{"formula": "HfSnO4", "sg": "I41/a", "case": "P = 4 GPa", "xc": "r²SCAN", "a [Å]": 5.037, "lattice parameter c [Å]": 10.44, "density ρ [g/cm3]": 9.061, "mean nearest-neighbour distance [Å]": 2.000, "shortest Sn–neighbor distance in the first coordination shell [Å]": 1.979, "maximum distance from Sn to its first-shell neighbors [Å]": 1.979}
{"formula": "Pb2ZrTiO6 (PZT 50/50)", "sg": "P4mm", "case": "biaxial ε_∥ = +1.2%, (110) plane", "xc": "GGA-PBEsol", "a [Å]": 4.000, "lattice parameter c [Å]": 8.528, "density ρ [g/cm3]": 7.907, "mean nearest-neighbour distance [Å]": 2.066, "shortest Zr–neighbor distance in the first coordination shell [Å]": 1.965, "maximum distance from Zr to its first-shell neighbors [Å]": 2.059}
{"formula": "antiperovskite Mn3GaC", "case": "without spin polarization", "experimental value": "Mn3GaC (cubic antiperovskite, Pm-3m): a = 3.884 Å", "xc": "GGA-PBEsol", "a [Å]": 3.736, "density ρ [g/cm3]": 7.852, "mean nearest-neighbour distance [Å]": 2.023}
{"formula": "Ru3IrO8", "sg": "Cmmm", "case": "biaxial ε_∥ = +2%, (010) plane", "xc": "r²SCAN", "a [Å]": 6.282, "unit-cell parameter b [Å]": 6.474, "lattice parameter c [Å]": 6.389, "density ρ [g/cm3]": 7.968, "mean nearest-neighbour distance [Å]": 1.960, "shortest O–neighbor distance in the first coordination shell [Å]": 1.930}
{"formula": "Mo2SSe3", "sg": "P-3m1", "case": "biaxial ε_∥ = +0.8%, (0001) plane", "xc": "PBE+D3(BJ)", "a [Å]": 3.270, "lattice parameter c [Å]": 25.07, "density ρ [g/cm3]": 6.593, "mean nearest-neighbour distance [Å]": 2.492, "shortest Mo–neighbor distance in the first coordination shell [Å]": 2.419, "maximum distance from Mo to its first-shell neighbors [Å]": 2.534}
{"formula": "Y2CdP2Br2", "sg": "R3m", "case": "-1.5% biaxial strain in the (0001) plane", "xc": "r²SCAN", "a [Å]": 8.123, "lattice parameter c [Å]": 21.26, "density ρ [g/cm3]": 4.200, "mean nearest-neighbour distance [Å]": 2.647, "shortest P–neighbor distance in the first coordination shell [Å]": 2.399, "maximum distance from P to its first-shell neighbors [Å]": 2.678}
{"formula": "CdHgSeTe", "sg": "Pmm2", "xc": "GGA-PBE", "a [Å]": 4.548, "unit-cell parameter b [Å]": 4.556, "lattice parameter c [Å]": 6.407, "density ρ [g/cm3]": 6.500, "mean nearest-neighbour distance [Å]": 2.749, "shortest Te–neighbor distance in the first coordination shell [Å]": 2.838}
{"formula": "Al3PAsSb", "sg": "Imm2", "xc": "r²SCAN", "a [Å]": 4.085, "unit-cell parameter b [Å]": 4.086, "lattice parameter c [Å]": 17.30, "density ρ [g/cm3]": 3.549, "mean nearest-neighbour distance [Å]": 2.471}
{"formula": "Ga2AlP3", "sg": "P3m1", "case": "biaxial ε_∥ = +0.5%, (11-20) plane", "xc": "GGA-PBE", "a [Å]": 3.905, "lattice parameter c [Å]": 9.581, "density ρ [g/cm3]": 3.417, "mean nearest-neighbour distance [Å]": 2.386, "shortest Ga–neighbor distance in the first coordination shell [Å]": 2.387, "maximum distance from Ga to its first-shell neighbors [Å]": 2.399}
{"formula": "t-zirconia", "case": "under uniaxial strain of +3.6% in the [110] direction", "experimental value": "unstrained ZrO2 (P42/nmc): a = 3.596, c = 5.177 Å (diffraction); unstrained ZrO2 (tetragonal, P42/nmc): density = 6.1 g/cm³ (high-temperature form)", "xc": "GGA-PBEsol", "a [Å]": 3.637, "lattice parameter c [Å]": 5.157, "density ρ [g/cm3]": 6.006, "mean nearest-neighbour distance [Å]": 2.087, "shortest Zr–neighbor distance in the first coordination shell [Å]": 2.087, "maximum distance from Zr to its first-shell neighbors [Å]": 2.087}
{"formula": "PtNiAgCu5", "sg": "Pmm2", "case": "under uniaxial strain of -0.75% in the [001] direction", "xc": "GGA-PBEsol", "a [Å]": 3.615, "unit-cell parameter b [Å]": 3.735, "lattice parameter c [Å]": 7.322, "density ρ [g/cm3]": 11.41, "mean nearest-neighbour distance [Å]": 2.514, "shortest Ag–neighbor distance in the first coordination shell [Å]": 2.581}
{"formula": "NdYV8B2", "sg": "P6/mmm", "xc": "GGA-PBE", "a [Å]": 5.500, "lattice parameter c [Å]": 7.047}
{"formula": "Ti3Co3Ge2Si", "sg": "P-62m", "xc": "GGA-PBEsol", "a [Å]": 6.078, "lattice parameter c [Å]": 3.658, "density ρ [g/cm3]": 7.006, "mean nearest-neighbour distance [Å]": 2.420, "shortest Ti–neighbor distance in the first coordination shell [Å]": 2.575, "maximum distance from Ti to its first-shell neighbors [Å]": 3.140}
{"formula": "CuCo2AlO4", "sg": "C2/m", "case": "biaxial ε_∥ = -0.75%, (001) plane", "xc": "GGA-PBEsol", "a [Å]": 11.42, "unit-cell parameter b [Å]": 2.816, "lattice parameter c [Å]": 4.917, "density ρ [g/cm3]": 5.774, "mean nearest-neighbour distance [Å]": 1.866, "shortest Al–neighbor distance in the first coordination shell [Å]": 1.851}
{"formula": "PdNi3Si4", "sg": "Pm", "case": "biaxial ε_∥ = -1.5%, (001) plane", "xc": "GGA-PBEsol", "a [Å]": 5.170, "unit-cell parameter b [Å]": 3.300, "lattice parameter c [Å]": 5.784, "density ρ [g/cm3]": 6.644, "mean nearest-neighbour distance [Å]": 2.291, "shortest Ni–neighbor distance in the first coordination shell [Å]": 2.225}
{"formula": "rock-salt NbC", "sg": "Fm-3m", "case": "-4.5% biaxial strain in the (111) plane", "experimental value": "unstrained NbC (Fm-3m): density = 7.78 g/cm³ (theoretical density); unstrained NbC (NaCl type, Fm-3m): a = 4.44 Å", "xc": "GGA-PBEsol", "a [Å]": 4.370, "density ρ [g/cm3]": 8.389, "mean nearest-neighbour distance [Å]": 2.185, "shortest C–neighbor distance in the first coordination shell [Å]": 2.185, "maximum distance from C to its first-shell neighbors [Å]": 2.185, "ε_zz (z normal to the (111) plane) [%]": 3.487}
{"formula": "HP3-silicon disulfide", "case": "biaxial ε_∥ = -0.8%, (001) plane", "experimental value": "unstrained SiS2 (I-42d): a = 5.42, c = 8.718 Å (diffraction); unstrained SiS2 (orthorhombic, Ibam): density = 2.02 g/cm³", "xc": "GGA-PBE", "a [Å]": 5.595, "lattice parameter c [Å]": 8.786, "density ρ [g/cm3]": 2.227, "mean nearest-neighbour distance [Å]": 2.152, "shortest S–neighbor distance in the first coordination shell [Å]": 2.152, "maximum distance from S to its first-shell neighbors [Å]": 2.152}
{"formula": "FeCoAgPb", "sg": "F-43m", "case": "at 12 GPa", "xc": "GGA-PBE", "a [Å]": 6.238, "density ρ [g/cm3]": 11.76, "mean nearest-neighbour distance [Å]": 2.701, "shortest Ag–neighbor distance in the first coordination shell [Å]": 2.701, "maximum distance from Ag to its first-shell neighbors [Å]": 2.701, "change in cell volume [%]": -9.307}
{"formula": "VNi12Ga3", "sg": "P4/mmm", "xc": "GGA-PBE", "a [Å]": 3.570, "lattice parameter c [Å]": 14.23}
{"formula": "TiZrO4", "sg": "R-3m", "case": "at 10 GPa", "experimental value": "TiZrO4 (orthorhombic, Pbcn) at ambient pressure: density = 5.15 g/cm³ (theoretical density from unit cell)", "xc": "r²SCAN", "a [Å]": 3.491, "lattice parameter c [Å]": 33.37, "density ρ [g/cm3]": 5.747, "mean nearest-neighbour distance [Å]": 2.058, "shortest O–neighbor distance in the first coordination shell [Å]": 1.952, "maximum distance from O to its first-shell neighbors [Å]": 2.521}
{"formula": "ZrTiS4", "sg": "I-4m2", "case": "biaxial ε_∥ = +1%, (110) plane", "xc": "GGA-PBEsol", "a [Å]": 4.937, "lattice parameter c [Å]": 10.50, "density ρ [g/cm3]": 3.469, "mean nearest-neighbour distance [Å]": 2.428, "shortest Zr–neighbor distance in the first coordination shell [Å]": 2.480, "maximum distance from Zr to its first-shell neighbors [Å]": 2.526}
{"formula": "rhombohedral bismuth selenide", "sg": "R-3m", "experimental value": "a = 4.15, c = 28.55 Å (X-ray diffraction), density = 7.27 g/cm³ (solid at its melting point)", "xc": "PBE+D3(BJ)", "a [Å]": 4.142, "lattice parameter c [Å]": 28.39, "density ρ [g/cm3]": 7.733, "mean nearest-neighbour distance [Å]": 2.904}
{"formula": "ZrMnSn2", "sg": "Pmm2", "case": "without spin polarization", "xc": "GGA-PBEsol", "a [Å]": 3.279, "unit-cell parameter b [Å]": 4.290, "lattice parameter c [Å]": 5.441, "density ρ [g/cm3]": 8.321, "mean nearest-neighbour distance [Å]": 2.797}
{"formula": "Sc2ZrAs2Se2", "sg": "Pmmm", "xc": "GGA-PBEsol", "a [Å]": 5.335, "unit-cell parameter b [Å]": 5.352, "lattice parameter c [Å]": 5.365, "density ρ [g/cm3]": 5.299, "mean nearest-neighbour distance [Å]": 2.669, "shortest Se–neighbor distance in the first coordination shell [Å]": 2.668}
{"formula": "Ag2CoAl", "sg": "P4/mmm", "xc": "GGA-PBEsol", "a [Å]": 3.770, "lattice parameter c [Å]": 4.007, "density ρ [g/cm3]": 8.794, "mean nearest-neighbour distance [Å]": 2.666, "shortest Al–neighbor distance in the first coordination shell [Å]": 2.666, "maximum distance from Al to its first-shell neighbors [Å]": 2.751}
{"formula": "CaMnSi", "sg": "P4/nmm", "case": "under uniaxial strain of +1.5% in the [001] direction", "experimental value": "unstrained CaMnSi (P4/nmm): a = 4.194 Å (300 K, powder X-ray diffraction)", "xc": "GGA-PBE", "a [Å]": 3.932, "lattice parameter c [Å]": 7.856, "density ρ [g/cm3]": 3.366, "mean nearest-neighbour distance [Å]": 2.601, "shortest Mn–neighbor distance in the first coordination shell [Å]": 2.393, "maximum distance from Mn to its first-shell neighbors [Å]": 2.393}
{"formula": "AlNbO4 (aluminum niobate)", "sg": "P-4m2", "case": "P = 20 GPa", "xc": "GGA-PBEsol", "a [Å]": 3.309, "lattice parameter c [Å]": 4.911, "density ρ [g/cm3]": 5.680, "mean nearest-neighbour distance [Å]": 1.877, "shortest Nb–neighbor distance in the first coordination shell [Å]": 1.884, "maximum distance from Nb to its first-shell neighbors [Å]": 1.884}
{"formula": "ZrCo3B2", "sg": "R-3m", "experimental value": "a = 8.427, c = 9.128 Å (polycrystal, powder XRD)", "xc": "GGA-PBE", "a [Å]": 8.402, "lattice parameter c [Å]": 9.033}
{"formula": "AgIn2Sn2", "sg": "I4/mmm", "case": "under uniaxial strain of -1% in the [110] direction", "xc": "GGA-PBEsol", "a [Å]": 3.233, "lattice parameter c [Å]": 22.91, "density ρ [g/cm3]": 7.974, "mean nearest-neighbour distance [Å]": 3.105, "shortest In–neighbor distance in the first coordination shell [Å]": 3.233, "maximum distance from In to its first-shell neighbors [Å]": 3.404}
{"formula": "PtIrGeSi", "sg": "Pmn21", "case": "under uniaxial strain of -1% in the [010] direction", "xc": "GGA-PBEsol", "a [Å]": 3.612, "unit-cell parameter b [Å]": 5.446, "lattice parameter c [Å]": 6.113, "density ρ [g/cm3]": 13.48, "mean nearest-neighbour distance [Å]": 2.436, "shortest Pt–neighbor distance in the first coordination shell [Å]": 2.447}
{"formula": "GeSi3C4", "sg": "R3m", "case": "P = 15 GPa", "xc": "GGA-PBEsol", "a [Å]": 2.858, "lattice parameter c [Å]": 34.27, "density ρ [g/cm3]": 4.212, "mean nearest-neighbour distance [Å]": 1.791}
{"formula": "RuPdGe2", "sg": "P21", "case": "biaxial ε_∥ = +1.2%, (001) plane", "xc": "GGA-PBE", "a [Å]": 4.950, "unit-cell parameter b [Å]": 5.003, "lattice parameter c [Å]": 4.920, "density ρ [g/cm3]": 9.617, "mean nearest-neighbour distance [Å]": 2.510, "shortest Pd–neighbor distance in the first coordination shell [Å]": 2.540}